Simulation summary

Formula; Space group; System; expt.; Method; Remark; Result
VTaCN; No. 157; -; -; PET-OMat-S (machine-learned potential); -; "elastic stiffness constant C44 147.7 GPa; VRH Poisson's ratio 0.273; aggregate compressional wave velocity VP 6.875 km s⁻¹; transverse wave speed cT in a polycrystalline solid 3.841 km s⁻¹; Debye temperature from elastic constants 576.8 K"
YGaO3; R-3c; on the lattice of LaGaO3; -; PBEsol; without LO-TO splitting; highest Γ-point phonon frequency 627 cm-1
InAs; P63/mmc; -; InAs (F-43m): volume 27.79 Å³/atom (diffraction); MS1; -; volume 23.2 Å³/atom
A15 Cr3Pt; -; -; volume 13.08 Å³/atom (diffraction); LDA; -; volume 12.0 Å³/atom
BN; No. 42; -; BN (F-43m): volume 5.91 Å³/atom (diffraction); LDA; -; volume 8.7 Å³/atom
cubic perovskite CaSnO3; -; -; volume 10.97 Å³/atom (diffraction); LDA; -; volume 12.6 Å³/atom
LuScTa2O8; P2; -; -; LDA; doubtful; directional harmonic mean hole mass ⟨1/mh*⟩⁻¹ 2.123 mₑ
Sr3V2O6; I4/mmm; -; -; PET-OMat-S (machine-learned potential); -; volume 14.6 Å³/atom
VPd7; No. 139; -; -; PBEsol; -; "elastic stiffness constant C33 278.7 GPa; elastic stiffness constant C44 108.7 GPa; VRH Poisson's ratio 0.332; aggregate compressional wave velocity VP 5.242 km s⁻¹; transverse wave speed cT in a polycrystalline solid 2.628 km s⁻¹; Debye temperature from elastic constants 361.7 K"
CoCuZnAl; No. 35; -; -; PBEsol; doubtful: it relaxed to a cell whose proportions differ from the given one's by over 8%; net magnetization 0.02 Bohr magnetons per atom
VRh; P4/mmm; -; volume 13.58 Å³/atom (diffraction); MS-B86bl; -; volume 13.4 Å³/atom
CuInAl3GaS8; No. 160; -; -; r²SCAN; -; "volumetric mass density 3.729 g/cm³; avg. NN distance rNN 2.385 Å; a-axis lattice constant 7.166 Å; cell length c 17.59 Å; ⟨dNN⟩ (S site, 4-fold coordination) 2.423 Å"